Simulation summary

| Crystal | Symmetry | Case | Theory | Remark | Mean atomic volume [Å³/atom] | lab value |
|---|---|---|---|---|---|---|
| B1 ZnO | - | - | rigid-ion Morse (force field) | - | 9.1 | ZnO (P63mc): volume = 11.90 Å³/atom (293 K, diffraction) |
| Nb$_4$V$_3$WAl$_4$ | P2/m, monoclinic | - | DFT (r2SCAN) | - | 15.8 | - |
| BaMgPt$_2$Si | I-4m2, tetragonal | - | PET-MAD-S 1.6 (machine-learned potential) | - | 21.0 | - |
| WCrN | P4/nmm, tetragonal | - | MACE-MPA-0 (machine-learned potential) | - | 10.9 | - |
| Ba$_4$Mn$_4$Sn$_3$Ge | I4mm, tetragonal | - | hybrid DFT (HSE06) | not the ground state; doubtful | 31.1 | - |
| CdBeSSe | Pmn2$_1$, orthorhombic | +1.6% biaxial strain parallel to (001) | DFT (PBEsol) | - | 20.8 | - |
| CsMg2Cd2As3 | Pmmm | - | PBEsol+D3(BJ) | - | 24.7 | - |
| Ni2AuSn2 | P3m1 | at 9 GPa | hybrid DFT (HSE06) | - | 15.8 | - |
| InGaNBi | P3m1, trigonal | - | hybrid DFT (HSE06) | - | 23.3 | - |
| CaI$_2$ | R-3m, rhombohedral | - | DFT (LDA) | - | 37.6 | - |
| NbGa | Cmcm, orthorhombic | - | r2SCAN+rVV10 | - | 16.3 | - |
| MgCd$_4$S$_5$ | R3m, rhombohedral | - | PET-MAD-S 1.6 (machine-learned potential) | - | 24.8 | - |
| InGa4AlSb6 | P3m1 | -3% uniaxial strain along [11-20] | hybrid DFT (HSE06) | - | 29.5 | - |
| MoRh | P4/mmm | - | PET-OMAD-S (machine-learned potential) | - | 14.2 | - |
| AgAlO2 | P63/mmc | - | vdW-DF3-opt2 | - | 11.2 | volume = 11.09 Å³/atom (diffraction) |
| zinc-blende CdTe | - | - | DFT (r2SCAN) | - | 35.3 | volume = 34.01 Å³/atom (diffraction) |
| MoCo | P4/mmm, tetragonal | -1% biaxial strain parallel to (001) | DFT (LDA) | - | 12.1 | - |
| AgNi$_5$ | Pmmm, orthorhombic | - | DFT (r2SCAN) | - | 11.7 | - |
| Ba$_4$SeS$_2$Te | Pmmm, orthorhombic | uniaxial strain ε = +1.5% along [001] | N12 | - | 35.9 | - |
| CsIF6 | R-3 | -1% biaxial strain in the (10-10) plane | vdW-DF3-opt2 | - | 18.1 | - |
| ZnNiGaAl | P4mm, tetragonal | - | DFT (LDA) | - | 13.0 | - |
| MnP-type PtGe | Pnma | -1.5% biaxial strain in the (001) plane | PET-OMat-S (machine-learned potential) | - | 16.6 | unstrained PtGe (Pnma): volume = 16.08 Å³/atom (diffraction) |
| Nb$_4$N$_5$ | I4/m, tetragonal | +0.8% biaxial strain parallel to (001) | HSEsol | - | 11.0 | unstrained Nb4N5 (I4/m): volume = 11.28 Å³/atom (diffraction) |
| galena (PbS) | Fm-3m | - | hybrid DFT (HSE06) | - | 26.6 | volume = 26.15 Å³/atom (diffraction) |